Simulation summary

PBEsol predicts that FeCuN (P4/nmm) (at 12 GPa) has a magnetic moment per atom of 0.52 μB/atom.

DD-r2SCANH gives Sr4AsBiO (I4mm) a calculated VBM–CBM gap of 2.10 eV.

GAM predicts that YNi₄Al (Cmmm) has a volume per atom of 14.4 Å³ per atom.

r2SCAN+D3(BJ) predicts that CaSbS₂Br (C2/m) has a lowest zone-center optical phonon frequency (negative if imaginary) of 28.99 cm^-1, an isotropic average of the lattice thermal conductivity tensor at 300 K of 1.511 W/(m K) and a direction-averaged lattice contribution to the thermal conductivity at 300 K with every element isotopically pure of 1.517 W/(m K).

PBEsol gives Sr2PdPtGe6 (Amm2) a density of states N(E) averaged over approximately E_F ± 0.4 eV of 0.327 states/eV per atom, a G_H of 35.44 GPa, an E_Hill of 93.39 GPa, a highest Γ-point phonon frequency of the simulation cell of 240.4 cm^-1, a mixing energy relative to SrPdGe₃ and SrPtGe₃ in the I4mm structure of 1.233 meV/atom and a ν (Hill average) of 0.318.

r2SCAN predicts that TiNiGe (Pnma) (remark: without LO-TO splitting) has a top zone-centre optical mode of 313 cm^-1.

PET-OMat-S (machine-learned potential) predicts that LuAl₂Si₂ (P3̄m1) (-1.6% biaxial strain in the (0001) plane) has an elastic strain energy of 4.589 meV/atom and an average in-plane stress (tensile positive) of -2.389 GPa.

rVV10 predicts that SbSeCl (C2/m) (remark: without LO-TO splitting) has a top zone-centre optical mode of 208 cm^-1.

WC predicts that BiSbV2O8 (P2) (+4.5% biaxial strain in the (100) plane, other dimensions held) has a calculated VBM–CBM gap of 2.44 eV.

HSE06+BSE gives NaZnAsO₄ (I4̄) an electron–hole binding energy of the lowest direct excitonic state of 0.881 eV, a lowest dipole-allowed exciton energy of 4.351 eV and a 589 nm refractive index with excitonic contributions included of 1.748.

HSE06 gives Al₂O₃ (Pnnm) a volume per atom of 13.4 Å³ per atom. In experiments on Al2O3 (R-3c), the volume is 8.47 Å³/atom (diffraction).

optB88-vdW gives Al₄PAsSb₂ (R3m) (+1.2% shear strain between [1-100] and [11-20]) an elastic strain energy of 0.452 meV/atom and a shear stress of 0.464 GPa.

r2SCAN predicts that NbIrCu₄ (F4̄3m) (remark: doubtful) has a resistivity ρ at 300 K of 30.5 μΩ-cm.

PET-OMAD-S (machine-learned potential) predicts that Mg₃CdSe₄ (Cm) has a B_0 of 46 GPa.

r2SCAN gives CdSnO₃ (P2₁/m) (-0.75% uniaxial strain along [010]) an elastic strain energy of 0.479 meV/atom and a uniaxial stress (+ tensile, − compressive) of -1.370 GPa.

Stillinger-Weber (force field) predicts that Zn6SSe5 (P3m1) (remark: without LO-TO splitting) has a top zone-centre optical mode of 438 cm^-1.

vdW-DF-C09 predicts that NiAu₃ (I4/mmm) has a heat of formation of 0.12 eV atom⁻¹.

HSE06 gives Ge₄SSeTe₂ (R3m) (at 1.5 GPa) a calculated VBM–CBM gap of 0.56 eV.

r2SCAN predicts that Li3PO4 (I-42m) has a static ε_r of 5.4.

r2SCAN predicts that BaLaAuO₄ (I4mm) (on the lattice of BaLaCuO4) has a density of states N(E) averaged over approximately E_F ± 0.2 eV of 0.296 states/eV per atom.

HISS predicts that Heusler ScNi₂In has a density of states N(E) averaged over approximately E_F ± 0.2 eV of 0.407 states/eV per atom and an average Fermi velocity of 7.529 10⁵ m/s.

PBEsol+DMFT gives ZrTiO₄ (C2) (+3% biaxial strain in the (001) plane, other dimensions held) a long-time d-shell moment in the paramagnet (maximum over sites) of 0.047 μB and a maximum instantaneous local moment of a d shell of 1.169 μB.

PET-OMat-S (machine-learned potential) gives MgZn₃S₂Te₂ (C2) (+1.6% uniaxial strain along [100]) (remark: without LO-TO splitting) a top zone-centre optical mode of 332 cm^-1.

r2SCAN predicts that NaTaN2 (R-3m) (at 5 GPa) has a calculated E_g (direct) of 2.224 eV.